vdW-DF-cx gives η-TiNi3 [P63/mmc] an orientation-averaged shear modulus G of 108 GPa, an isotropic modulus of elasticity E of 276 GPa, an isotropic Poisson's ratio of 0.284, an elastic stiffness c11 of 369 GPa, an elastic stiffness c12 of 146 GPa and an elastic stiffness c13 of 123 GPa.

In the lab, Ni31Si12 (P321) shows a Young's modulus of 177 GPa (average in polycrystalline thin film). AM05 gives γ-Ni₃₁Si₁₂ an orientation-averaged shear modulus G of 76.9 GPa, an isotropic modulus of elasticity E of 207 GPa, an isotropic Poisson's ratio of 0.347, an elastic stiffness c11 of 345 GPa, an elastic stiffness c12 of 183 GPa and an elastic stiffness c13 of 160 GPa.

SCAN gives tetragonal BaWO₄ an orientation-averaged shear modulus G of 28.0 GPa, an isotropic modulus of elasticity E of 73.3 GPa, an isotropic Poisson's ratio of 0.309, an elastic stiffness c11 of 104 GPa, an elastic stiffness c12 of 58.5 GPa and an elastic stiffness c13 of 43.7 GPa.

As measured, V (Im-3m) has a shear modulus of 46.4 GPa, a Young's modulus of 130 GPa (293 K), a Poisson's ratio of 0.35 (bcc), a C11 of 228.7 GPa (bcc, 298 K) and a C12 of 119 GPa (bcc). RPBE gives V [Im-3m] an orientation-averaged shear modulus G of 36.1 GPa, an isotropic modulus of elasticity E of 101 GPa, an isotropic Poisson's ratio of 0.403, an elastic stiffness c11 of 253 GPa, an elastic stiffness c12 of 134 GPa and an elastic stiffness c13 of 134 GPa.

In experiments on LaFe4Sb12 (Im-3), the shear modulus is 57 GPa (skutterudite, 298 K, 99% dense), the Young's modulus is 141 GPa (skutterudite, 298 K, 99% dense) and the Poisson's ratio is 0.23 (skutterudite, 298 K, 99% dense). optB88-vdW gives LaFe4Sb12 [Im-3] an orientation-averaged shear modulus G of 56.3 GPa, an isotropic modulus of elasticity E of 138 GPa, an isotropic Poisson's ratio of 0.231, an elastic stiffness c11 of 188 GPa, an elastic stiffness c12 of 34.9 GPa and an elastic stiffness c13 of 34.9 GPa.

Measurements on SrClF (P4/nmm) find a C11 of 93.8 GPa (ultrasonic and Brillouin scattering) and a C12 of 29.6 GPa (ultrasonic and Brillouin scattering). r²SCAN+rVV10 gives matlockite-type SrClF an orientation-averaged shear modulus G of 29.5 GPa, an isotropic modulus of elasticity E of 75.6 GPa, an isotropic Poisson's ratio of 0.282, an elastic stiffness c11 of 99.0 GPa, an elastic stiffness c12 of 30.9 GPa and an elastic stiffness c13 of 44.4 GPa.

Measurements on GeO2 (P42/mnm) find a shear modulus of 150.9 GPa (rutile, 293 K, Hill average of single-crystal elastic constants, ultrasonic pulse), a Young's modulus of 378 GPa (tetragonal), a Poisson's ratio of 0.26 (tetragonal, isotropic average), a C11 of 337.2 GPa (rutile structure, 298 K), a C12 of 188.2 GPa (single crystal, ultrasonics) and a C13 of 187.4 GPa (single crystal, ultrasonics). rev-vdW-DF2 gives rutile GeO2 [P42/mnm] an orientation-averaged shear modulus G of 127 GPa, an isotropic modulus of elasticity E of 318 GPa, an isotropic Poisson's ratio of 0.257, an elastic stiffness c11 of 275 GPa, an elastic stiffness c12 of 167 GPa and an elastic stiffness c13 of 157 GPa.

Experiment gives TiBe12 (I4/mmm) a shear modulus of 128 GPa (D2b), a Young's modulus of 282 GPa (D2b) and a Poisson's ratio of 0.099 (D2b). rVV10 predicts that ThMn12-type TiBe₁₂ has an orientation-averaged shear modulus G of 139 GPa, an isotropic modulus of elasticity E of 308 GPa, an isotropic Poisson's ratio of 0.107, an elastic stiffness c11 of 366 GPa, an elastic stiffness c12 of -0.2 GPa and an elastic stiffness c13 of 33.4 GPa.

In experiments on YMg (Pm-3m), the shear modulus is 26.8 GPa (Voigt average from measured stiffnesses), the C11 is 53.3 GPa and the C12 is 36.4 GPa. PBEsol gives B2 YMg [Pm3̄m] an orientation-averaged shear modulus G of 21.2 GPa, an isotropic modulus of elasticity E of 54.4 GPa, an isotropic Poisson's ratio of 0.285, an elastic stiffness c11 of 52.6 GPa, an elastic stiffness c12 of 36.8 GPa and an elastic stiffness c13 of 36.8 GPa.

As measured, InSb (F-43m) has a shear modulus of 24.2 GPa (zincblende, isotropic polycrystal average), a Young's modulus of 61.9 GPa (zincblende, isotropic polycrystal average), a Poisson's ratio of 0.27 (sphalerite), a C11 of 67.2 GPa (zincblende, 298 K) and a C12 of 36.7 GPa (ZnS type, single crystal, adiabatic). PBEsol gives InSb an orientation-averaged shear modulus G of 20.9 GPa, an isotropic modulus of elasticity E of 53.9 GPa, an isotropic Poisson's ratio of 0.290, an elastic stiffness c11 of 61.2 GPa, an elastic stiffness c12 of 33.5 GPa and an elastic stiffness c13 of 33.5 GPa.

When WSi2 (I4/mmm) is measured, the shear modulus is 204 GPa, the Young's modulus is 468 GPa, the Poisson's ratio is 0.15 (single crystal, ultrasonic pulse echo at room temperature), the C11 is 442.8 GPa, the C12 is 121.7 GPa and the C13 is 81 GPa. revTPSS gives tetragonal WSi₂ an orientation-averaged shear modulus G of 207 GPa, an isotropic modulus of elasticity E of 482 GPa, an isotropic Poisson's ratio of 0.166, an elastic stiffness c11 of 453 GPa, an elastic stiffness c12 of 135 GPa and an elastic stiffness c13 of 104 GPa.

Experimentally, Mg2Pb (Fm-3m) has a shear modulus of 28.3 GPa, a Young's modulus of 68.2 GPa, a Poisson's ratio of 0.21, a C11 of 71.7 GPa and a C12 of 22.1 GPa. vdW-DF2 gives antifluorite Mg₂Pb an orientation-averaged shear modulus G of 16.0 GPa, an isotropic modulus of elasticity E of 39.9 GPa, an isotropic Poisson's ratio of 0.244, an elastic stiffness c11 of 42.3 GPa, an elastic stiffness c12 of 17.8 GPa and an elastic stiffness c13 of 17.8 GPa.

revPBE+D3 gives rhombohedral PrAlO₃ an orientation-averaged shear modulus G of 116 GPa, an isotropic modulus of elasticity E of 289 GPa, an isotropic Poisson's ratio of 0.246, an elastic stiffness c11 of 345 GPa, an elastic stiffness c12 of 129 GPa and an elastic stiffness c13 of 90.5 GPa.

In the lab, Li (Im-3m) shows a shear modulus of 4 GPa (298 K, Hill average of elastic constants measured by nanoindentation), a Young's modulus of 11.7 GPa (bcc), a Poisson's ratio of 0.36 (bcc, 298 K), a C11 of 13.5 GPa (cubic, single crystal, 298 K, adiabatic) and a C12 of 11.44 GPa (bcc, single crystal, 298 K). RPBE gives Li [Im3̄m] an orientation-averaged shear modulus G of 4.52 GPa, an isotropic modulus of elasticity E of 12.2 GPa, an isotropic Poisson's ratio of 0.347, an elastic stiffness c11 of 14.5 GPa, an elastic stiffness c12 of 12.7 GPa and an elastic stiffness c13 of 12.7 GPa.

Experimentally, GaP (F-43m) has a shear modulus of 56 GPa (polycrystal, 298 K), a Young's modulus of 142 GPa, a Poisson's ratio of 0.305 (298 K), a C11 of 141.2 GPa (zincblende, single crystal, 300 K, n-type, 1-8e16 cm-3) and a C12 of 62 GPa. BLYP predicts that zinc-blende GaP [F-43m] has an orientation-averaged shear modulus G of 49.3 GPa, an isotropic modulus of elasticity E of 118 GPa, an isotropic Poisson's ratio of 0.197, an elastic stiffness c11 of 113 GPa, an elastic stiffness c12 of 40.8 GPa and an elastic stiffness c13 of 40.8 GPa.

When Mg3Al2Si3O12 (Ia-3d) is measured, the shear modulus is 92 GPa (pyrope garnet), the Poisson's ratio is 0.28 (pyrope garnet), the C11 is 296.2 GPa (garnet, Brillouin scattering) and the C12 is 111 GPa (pyrope, single crystal, 298 K, adiabatic). HSEsol predicts that Mg₃Al₂Si₃O₁₂ [Ia3̄d] has an orientation-averaged shear modulus G of 95.3 GPa, an isotropic modulus of elasticity E of 243 GPa, an isotropic Poisson's ratio of 0.275, an elastic stiffness c11 of 310 GPa, an elastic stiffness c12 of 116 GPa and an elastic stiffness c13 of 116 GPa.

LAK gives rock-salt YbS [Fm3̄m] an orientation-averaged shear modulus G of 53.0 GPa, an isotropic modulus of elasticity E of 126 GPa, an isotropic Poisson's ratio of 0.191, an elastic stiffness c11 of 169 GPa, an elastic stiffness c12 of 17.9 GPa and an elastic stiffness c13 of 17.9 GPa.

Experimentally, CdSe (P63mc) has a shear modulus of 15.3 GPa, a Young's modulus of 42 GPa, a Poisson's ratio of 0.37, a C11 of 74.1 GPa, a C12 of 45.2 GPa (hexagonal, point group 6mm, single crystal) and a C13 of 39.3 GPa (single crystal, 298 K). BEEF-vdW gives wurtzite CdSe an orientation-averaged shear modulus G of 13.6 GPa, an isotropic modulus of elasticity E of 36.7 GPa, an isotropic Poisson's ratio of 0.352, an elastic stiffness c11 of 60.3 GPa, an elastic stiffness c12 of 34.4 GPa and an elastic stiffness c13 of 28.4 GPa.

Measurements on ThO2 (Fm-3m) find a shear modulus of 97.2 GPa (298 K, isotropic average from single-crystal elastic constants), a Young's modulus of 229 GPa (ceramic), a Poisson's ratio of 0.28 (fluorite, 298 K), a C11 of 367 GPa (fluorite, single crystal, 300 K, ultrasonic pulse-echo) and a C12 of 106 GPa (cubic, single crystal, 298 K). PBE0 predicts that ThO₂ [Fm3̄m] has an orientation-averaged shear modulus G of 98.0 GPa, an isotropic modulus of elasticity E of 253 GPa, an isotropic Poisson's ratio of 0.293, an elastic stiffness c11 of 384 GPa, an elastic stiffness c12 of 115 GPa and an elastic stiffness c13 of 115 GPa.

In experiments on ScB2 (P6/mmm), the Young's modulus is 480 GPa (experiment quoted from Levchenko et al.). HSE06 gives AlB2-type ScB2 [P6/mmm] an orientation-averaged shear modulus G of 213 GPa, an isotropic modulus of elasticity E of 472 GPa, an isotropic Poisson's ratio of 0.109, an elastic stiffness c11 of 534 GPa, an elastic stiffness c12 of 48.2 GPa and an elastic stiffness c13 of 61.2 GPa.

As measured, Sr (Fm-3m) has a shear modulus of 6.03 GPa, a Young's modulus of 15.7 GPa (fcc, 300 K, annealed), a Poisson's ratio of 0.28 (fcc, polycrystal), a C11 of 17 GPa (from measured phonon spectra) and a C12 of 9.9 GPa (single crystal, 298 K). PBE gives Sr [Fm3̄m] an orientation-averaged shear modulus G of 6.46 GPa, an isotropic modulus of elasticity E of 16.3 GPa, an isotropic Poisson's ratio of 0.257, an elastic stiffness c11 of 14.2 GPa, an elastic stiffness c12 of 9.6 GPa and an elastic stiffness c13 of 9.6 GPa.

BEEF-vdW predicts that Nb2CAs MAX phase [P63/mmc] has an orientation-averaged shear modulus G of 119 GPa, an isotropic modulus of elasticity E of 299 GPa, an isotropic Poisson's ratio of 0.252, an elastic stiffness c11 of 323 GPa, an elastic stiffness c12 of 107 GPa and an elastic stiffness c13 of 156 GPa.

In the lab, Zr2Ni (I4/mcm) shows a C11 of 154.77 GPa (single crystal, 293 K), a C12 of 134 GPa (CuAl2 (C16) type) and a C13 of 85.7 GPa (single crystal, 293 K). In the lab, Zr2Ni (I4/mcm) shows a Young's modulus of 76.82 GPa (polycrystal, film, nanoindentation). optB86b-vdW gives C16 Zr₂Ni [I4/mcm] an orientation-averaged shear modulus G of 22.2 GPa, an isotropic modulus of elasticity E of 62.9 GPa, an isotropic Poisson's ratio of 0.418, an elastic stiffness c11 of 173 GPa, an elastic stiffness c12 of 130 GPa and an elastic stiffness c13 of 94.2 GPa.

As measured, BaO (Fm-3m) has a shear modulus of 36.7 GPa, a Poisson's ratio of 0.256 (rock salt, single crystal, 298 K, Hill average from single-crystal constants, ultrasonic pulse), a C11 of 125.7 GPa (single crystal, 293 K, ultrasonic) and a C12 of 48.1 GPa (single crystal, 293 K, ultrasonic). optB88-vdW gives rock-salt BaO an orientation-averaged shear modulus G of 38.0 GPa, an isotropic modulus of elasticity E of 97.7 GPa, an isotropic Poisson's ratio of 0.284, an elastic stiffness c11 of 134 GPa, an elastic stiffness c12 of 46.3 GPa and an elastic stiffness c13 of 46.3 GPa.

PBE+U gives spinel MnFe₂O₄ an orientation-averaged shear modulus G of 58.1 GPa, an isotropic modulus of elasticity E of 154 GPa, an isotropic Poisson's ratio of 0.329, an elastic stiffness c11 of 202 GPa, an elastic stiffness c12 of 125 GPa and an elastic stiffness c13 of 125 GPa.

In experiments on TiCo (Pm-3m), the shear modulus is 54 GPa, the Young's modulus is 143 GPa, the C11 is 203 GPa (rectangular parallelepiped resonance) and the C12 is 129 GPa (rectangular parallelepiped resonance). r²SCAN+rVV10 gives B2 TiCo [Pm3̄m] an orientation-averaged shear modulus G of 91.4 GPa, an isotropic modulus of elasticity E of 232 GPa, an isotropic Poisson's ratio of 0.267, an elastic stiffness c11 of 284 GPa, an elastic stiffness c12 of 106 GPa and an elastic stiffness c13 of 106 GPa.

When Co (P63/mmc) is measured, the shear modulus is 76.5 GPa, the Young's modulus is 210 GPa (in tension), the Poisson's ratio is 0.32 (single crystal, Voigt-Reuss average of measured single-crystal constants), the C11 is 307.1 GPa (single crystal, 300 K), the C12 is 165 GPa (hcp) and the C13 is 103 GPa (hexagonal, single crystal, 298 K, adiabatic). OFR2 predicts that hcp Co [P63/mmc] has an orientation-averaged shear modulus G of 112 GPa, an isotropic modulus of elasticity E of 291 GPa, an isotropic Poisson's ratio of 0.302, an elastic stiffness c11 of 399 GPa, an elastic stiffness c12 of 205 GPa and an elastic stiffness c13 of 134 GPa.

In experiments on MoSe2 (P63/mmc), the C11 is 191 GPa (single crystal, micro-Brillouin light scattering), the C12 is 49 GPa (single crystal, micro-Brillouin light scattering) and the C33 is 54.9 GPa (femtosecond pump-probe). r2SCAN gives 2H-MoSe₂ an orientation-averaged shear modulus G of 25.4 GPa, an isotropic modulus of elasticity E of 61.6 GPa, an isotropic Poisson's ratio of 0.211, an elastic stiffness c11 of 173 GPa, an elastic stiffness c12 of 43.0 GPa and an elastic stiffness c33 of 20.6 GPa.

optB86b-vdW gives scheelite ZrGeO₄ an orientation-averaged shear modulus G of 90.7 GPa, an isotropic modulus of elasticity E of 239 GPa, an isotropic Poisson's ratio of 0.316, an elastic stiffness c11 of 396 GPa, an elastic stiffness c12 of 170 GPa and an elastic stiffness c13 of 132 GPa.

In the lab, CeRu4Sb12 (Im-3) shows a C11 of 155 GPa (filled skutterudite, single crystal, 4.2 K, ultrasonic phase comparison). PBE+D3 gives CeRu4Sb12 [Im-3] an orientation-averaged shear modulus G of 59.8 GPa, an isotropic modulus of elasticity E of 151 GPa, an isotropic Poisson's ratio of 0.262, an elastic stiffness c11 of 217 GPa, an elastic stiffness c12 of 50.4 GPa and an elastic stiffness c13 of 50.4 GPa.

rVV10 gives CaTiSiO₅ [C2/c] an orientation-averaged shear modulus G of 68.8 GPa, an isotropic modulus of elasticity E of 175 GPa, an isotropic Poisson's ratio of 0.271, an elastic stiffness c11 of 194 GPa, an elastic stiffness c12 of 75.5 GPa and an elastic stiffness c13 of 62.6 GPa.

Experiment gives NiFe2O4 (Fd-3m) a Young's modulus of 180 GPa and a Poisson's ratio of 0.327 (polycrystal, 298 K). Experiment gives NiFe2O4 (trevorite, Fd-3m) a shear modulus of 71.3 GPa (ultrasonic). r²SCAN0 gives inverse spinel NiFe₂O₄ [Imma] an orientation-averaged shear modulus G of 84.4 GPa, an isotropic modulus of elasticity E of 224 GPa and an isotropic Poisson's ratio of 0.326.